Pb4CdSe3Te2 (Cm) / PW91 (remark: doubtful) / mean electron mass 0.18 m_e
CoNiGeSi (P4mm), -3% biaxial strain in the (100) plane / PET-OMat-S (machine-learned potential) / energy relative to the unstrained cell 10.72 meV/atom / mean in-plane stress, positive in tension -5.280 GPa
tungsten disulphide (P-3m1, trigonal), external pressure of 3 GPa / rev-vdW-DF2 / volume 16.9 Å³/atom; vs measured: WS2 (R3m) at ambient pressure: volume = 17.74 Å³/atom (diffraction)
AuScF<sub>4</sub> (Cmmm, orthorhombic), external pressure of 1 GPa / DFT-PBEsol / lattice constant a 7.602 Å / lattice constant b 7.949 Å / lattice constant c 3.147 Å / density 5.552 g/cm³ / mean distance to the nearest neighbour 2.069 Å / mean distance from the Au site to its 6 nearest neighbours 2.499 Å